Computed values

KZnP (space group P63/mmc), +2% biaxial strain in the (0001) plane | PBE | volume: 26 Å³/atom [experiment: unstrained KZnP (P63/mmc): volume 24.48 Å³/atom (diffraction)]
TaVCN (space group No. 156) | PBE | volume: 10 Å³/atom
3C-SiC (space group No. 216), at 6 gigapascals | PBEsol+D3(BJ) | volume: 10 Å³/atom [experiment: SiC (F-43m) at ambient pressure: volume 10.35 Å³/atom (diffraction)]
Na2Li2TeSe3 (space group P3m1), at 1 GPa | PBEsol | volume: 22 Å³/atom
ordered GaAs₀.₅Sb₀.₅ (space group No. 160) | PBE | volume: 27 Å³/atom
bcc In | PBE | volume: 27 Å³/atom [experiment: In (I4/mmm): volume 25.49 Å³/atom (diffraction)]
SrCo2ZrO6 (space group P4/mmm), at 12 GPa | optB88-vdW | volume: 10 Å³/atom
Fe2CoPd (space group R3m) | PET-OMat-S (machine-learned potential) | volume: 13 Å³/atom
ordered Hf₀.₅Zr₀.₅SiO₄ (space group No. 119), (110) in-plane biaxial strain of -3% | PBEsol | volume: 11 Å³/atom
smithsonite (ZnCO₃) (space group No. 167), at 10 gigapascals | MACE-MPA-0 (machine-learned potential) | volume: 9 Å³/atom [experiment: ZnCO3 (R-3c) at ambient pressure: volume 9.39 Å³/atom (diffraction)]
WTa (space group No. 10), -0.5% [100] uniaxial strain | EAM (force field) | volume: 17 Å³/atom
WGe₂ (space group No. 139), -0.75% [001] uniaxial strain | MACE-MPA-0 (machine-learned potential) | volume: 15 Å³/atom
TaMoS2Se2 (space group P3m1), at 4.5 GPa | PBE+D3(BJ) | volume: 18 Å³/atom
Zn₆HfSrGe₃ (space group No. 174), (0001) in-plane biaxial strain of +1.6% | PET-OMat-S (machine-learned potential) | volume: 19 Å³/atom
Mo2O3S3 (space group C2/m), at 2.5 GPa | PBEsol | volume: 18 Å³/atom
β-Si₃N₄, initial symmetry P63/m | GFN1-xTB (tight binding) | volume: 11 Å³/atom [experiment: volume 10.40 Å³/atom (295 K, diffraction)]